DFT results

LuSc3B8 [P6/mmm] by HSE06 => bulk modulus B_0 196 GPa
HfVN₂ [#174] by PET-MAD-S 1.6 (machine-learned potential) => bulk modulus B_0 269 GPa
FeGaPb [#216] by PBEsol (remark: not the ground state) => bulk modulus B_0 72 GPa
ZnSnS₂ [#12] by PBEsol => bulk modulus B_0 60 GPa
Pb₄SnTe₅ [#12] by PET-MAD-S 1.6 (machine-learned potential) => bulk modulus B_0 39 GPa
HfNb₃Se₆ [#148] by PBEsol => bulk modulus B_0 56 GPa
CaLa₂Ga [#99] by PET-MAD-S 1.6 (machine-learned potential) => bulk modulus B_0 28 GPa
AuMn₂Zn [#119] by PBEsol (remark: not the ground state) => bulk modulus B_0 125 GPa
antifluorite dicalcium stannide by PBEsol => bulk modulus B_0 33 GPa
Ba2HgSOBr2 [Cm] by HISS+SOC => bulk modulus B_0 26 GPa
YRhPtZn [F-43m] by SevenNet-0 (machine-learned potential) (remark: doubtful: the cell is unstable against strain in DFT) => bulk modulus B_0 128 GPa
TiW2C2 [Immm] by HSE06 => bulk modulus B_0 279 GPa
kesterite CZGeSe by PET-OMat-S (machine-learned potential) => bulk modulus B_0 61 GPa
Ga₂AlSbTe₃ [#8] by PBEsol => bulk modulus B_0 32 GPa
Ti₂Ag₃ [#12] by EAM (force field) => bulk modulus B_0 111 GPa
W8Pd [I4/mmm] by EAM (force field) => bulk modulus B_0 280 GPa
KTlS [#156] by PBEsol+D3(BJ) => bulk modulus B_0 24 GPa
Hf₂ZrIn₃ [#65] by PBEsol => bulk modulus B_0 107 GPa
Mo₈SiGe₃ [#89] by PBEsol => bulk modulus B_0 240 GPa
BaZn2Al2 [P4/mmm] by PBEsol => bulk modulus B_0 56 GPa
AlAsO₄ (aluminum orthoarsenate) [#63] by SevenNet-l3i5 (machine-learned potential) => bulk modulus B_0 96 GPa [experimental value: AlAsO4 (low-quartz type, P3121): bulk modulus 36 GPa (single crystal, single-crystal X-ray diffraction in diamond-anvil cell)]
Sr₂Ag₂MgO₂Se₂ [#139] by MACE-MPA-0+D3(BJ) (machine-learned potential) => bulk modulus B_0 70 GPa
Ca₅Bi₂O₂ [#123] by HISS+SOC => bulk modulus B_0 55 GPa
MnWPt₁₀ [#12] by MACE-MPA-0 (machine-learned potential) (remark: not the ground state) => bulk modulus B_0 253 GPa
Ba₂AgP [#166] by r2SCAN => bulk modulus B_0 23 GPa
Y₂CuAl₃ [#8] by MACE-MPA-0 (machine-learned potential) => bulk modulus B_0 71 GPa
Mo₂Co [#140] by PET-OMat-S (machine-learned potential) => bulk modulus B_0 243 GPa
Bi₄Te₃S₃ [#31] by PET-OMAD-S+D3(BJ) (machine-learned potential) (remark: doubtful: it relaxed to a cell whose proportions differ from the given one's by over 8%) => bulk modulus B_0 33 GPa
β-TaNO [#14] by PBEsol => bulk modulus B_0 291 GPa
Ba₂SrB₂O₆ [#166] by PET-OMAD-S (machine-learned potential) => bulk modulus B_0 80 GPa
BaAuSiGe₂ [#107] by PBEsol => bulk modulus B_0 79 GPa
InAlPSb [#26] by LDA => bulk modulus B_0 64 GPa